## sphalerite (zinc monosulfide), -0.75% uniaxial strain along [111]
GW (G0W0 from PBE) results
calculated band gap: 3.36 eV
experiment: unstrained ZnS (sphalerite, F-43m): band gap = 3.67 eV

## HfS2 (P21/c)
LDA results
calculated band gap: 0.63 eV
experiment: HfS2 (1T, CdI2-type, P-3m1): band gap = 1.99 eV (300 K, optical absorption)